At the GGA-PBE level, the Hf₃S₄ (001) surface (#12) (11.2 Å thin film) (remark: doubtful: it includes the strain energy of another functional's geometry) shows a surface formation energy of 0.44 J/m^2.
At the GGA-PBEsol level, F₄MgZn (#109) (remark: doubtful) shows a hole effective mass mh* harmonically averaged over directions of 2.857 m0.
At the GGA-PBEsol level, As₄Ca₃In₂ (#58) shows a calculated band gap Eg of 0.18 eV.
Measurements on Al3Zr (I4/mmm) find a volume of 17.26 Å³/atom (diffraction). According to GGA-PBEsol, tetragonal Al₃Zr has an average volume per atom of 17.1 Å³ per atom.
At the PBE+D3(BJ) level, a substitutional Sc impurity at the Mo site (next to 6 Se) in Mo₂SSe₃ (#156) (1-in-8 replacement) shows an a of 3.281 Å, a c of 12.48 Å, an average distance from the dopant site to its 6 nearest neighbors of 2.591 Å and a per-atom volume change ΔV/V0 of 1.611 %.
At the SevenNet-l3i5 (machine-learned potential) level, a neutral Al vacancy (site 3 of 3) in GaAl3O6 (R3) (40-atom cell, from the pure elements) shows a ΔEf of 11.41 eV.
According to GGA-PBE, the (11-20) surface of TiMoN2 (P-6m2) (8.6 Å film) has an electron work function of 4.05 eV.
At the PET-OMat-S (machine-learned potential) level, AsLi₄P₃Se₈ (#8) shows an average volume per atom of 21.9 Å³ per atom.
At the r²SCAN level, the Ca₂IP (112̄0) surface (#166) (4.3 Å thin film) shows a mean nearest-neighbour distance of 2.810 Å, a z_max − z_min of the slab's atomic positions of 2.675 Å and a shortest interatomic contact of 2.697 Å.
At the r²SCAN level, the BrHOPb (100) surface (#62) (10.9 Å thin film) shows a z_max − z_min of the slab's atomic positions of 9.950 Å and a shortest interatomic contact of 0.969 Å.
At the GGA-PBE level, a neutral N vacancy (site 1 of 6) in InGaAl4N6 (P3m1) (36-atom cell, from the pure elements) shows a ΔEf of 1.32 eV.
At the HSE06@PBE level, a two-dimensional structure of BiSbSeTe₂ (#6) (1-layer slab) (remark: doubtful) shows an electron affinity (EA) of 4.45 eV.
At the SevenNet-0 (machine-learned potential) level, HfMgO₆SnZn (#146) shows an elastic tensor component C44 of 72.96 GPa, a largest normal-mode wavenumber at the simulation cell's Brillouin-zone center of 689.4 cm⁻¹, a mixing energy relative to Zn₂HfSnO₆ and Mg₂HfSnO₆ in the R3 structure of -1.387 meV per atom, a ν (Hill average) of 0.302, an isotropic aggregate VP of 6.148 km/s and a S-wave velocity of the polycrystalline material of 3.275 km/s.
According to GGA-PBEsol, a substitutional Cu impurity at the Mg site in MgO₂Zn (#156) (1-in-9 replacement) has a total magnetization of the cell of 1 μB and a largest local spin magnetic moment μ_spin of 0.576 μB.
At the GGA-PBEsol level, the (001) surface of beta-MnO2 (P42/mnm) (5.7 Å film) (remark: not the ground state) shows a largest local spin magnetic moment μ_spin of 2.772 μB, an electronic DOS in a window of about ±0.2 eV centered on the Fermi energy of 0.408 states/eV per atom and a spin polarization ratio near the Fermi energy of 72.62 %.
According to GGA-PBE, a two-dimensional structure of PtSSe (remark: doubtful: it includes the strain energy of another functional's geometry) has a mixing energy relative to isostructural PtS₂ and PtSe₂ sheets of 3.487 meV per atom.